Calculated properties

Crystal & Space group & System & expt. & Functional & Calculated Eg^dir [eV] \\
\hline
BaPbTiSnO6 & I-4 & - & - & PBE & 2.942 \\
ReO3-type WO3 & - & +2.4% isotropic strain within the (001) plane & unstrained WO3 (P21/c): smallest direct gap 3.5 eV (direct optical gap, photoelectrochemical) & HSE06@PBE & 3.043 \\
MgZn2O3 & P3m1 & - & MgZn2O3 (alloy, P63mc): band gap 3.99 eV (film, optical transmission) & GW (G₀W₀@PBEsol) & 2.751 \\
GaGe2SbSe5 & P3m1 & - & - & HSE06 & 0.593 \\